Simulation summary

RhCu2Al4 (R-3m) / r²SCAN+SOC / volume per atom: 14.3 Å³/atom
SrBiBS4 (C2/m, monoclinic), under biaxial strain of +2.4% in the (100) plane, other dimensions fixed / PBEsol / E_strain: 6.925 meV/atom / half-trace of the in-plane stress tensor (compression negative): 1.890 GPa
Li3NbS3Te (R3m), -1% biaxial strain in the (0001) plane / r2SCAN / lattice constant a: 8.937 Å / c lattice constant: 10.15 Å / density ρ: 2.394 g/cc / ⟨dNN⟩: 2.390 Å / shortest Te–X distance (X in the first shell): 2.617 Å / longest Te bond length in the first coordination shell: 2.893 Å
HfS (P63/mmc, hexagonal) / PBEsol / density of states within about 0.2 eV of the Fermi energy: 0.291 states/eV per atom / ⟨vF⟩: 5.033 10⁵ m/s
B31 NiSi / MS2 / volume per atom: 11.7 Å³/atom [experiment: volume 12.10 Å³/atom (diffraction)]
Ga2AlAsSb2 (Imm2, orthorhombic) / PET-OMat-S (machine-learned potential) / lowest q = 0 optical phonon frequency ν_opt (minus sign if imaginary): 56.55 cm-1
Au2AgSn3In2 (C222), on the lattice of Au2Ni3AgIn2 / vdW-DF2 / density of states within about 0.2 eV of the Fermi energy: 0.386 states/eV per atom
Fr2AgAsCl6 (Fm-3m, cubic) / DD-RSH-CAM / calculated band gap: 3.04 eV
Ba3ZnCdSb4 (Cm) / r2SCAN / volume per atom: 34.7 Å³/atom
AgCd2GaSe2S2 (Fmm2, orthorhombic) / LDA / Debye temperature (elastic): 218.7 K
Zn5S4Se (Imm2) / RS-DDH / calculated band gap: 3.16 eV
CsNa2Sb (R-3m) / r2SCAN / orientation-averaged phonon thermal conductivity at 300 K: 0.549 W m⁻¹ K⁻¹ / basal-plane (⊥ c) lattice thermal conductivity at T = 300 K: 0.708 W m⁻¹ K⁻¹ / lattice thermal conductivity in the c direction at 300 K: 0.233 W m⁻¹ K⁻¹ / average lattice thermal conductivity of the isotopically pure crystal at 300 K: 0.550 W m⁻¹ K⁻¹